Measurements on BiCuSeO (P4/nmm) find a = 3.928, c = 8.931 Å (tetragonal layered, LaFeAsO-type, 298 K, powder XRD) and a density of 8.9 g/cm³ (298 K, theoretical density from unit cell).
Task: estimate the DFT (PBE) result for BiCuSeO in No. 129.
Answer: unit-cell edge length a 3.955 angstrom, lattice parameter c 9.104 angstrom, calculated density 8.572 g/cm3, average nearest-neighbor distance ⟨d<sub>NN</sub>⟩ 2.439 angstrom and minimum atomic pair distance r<sub>min</sub> 2.351 angstrom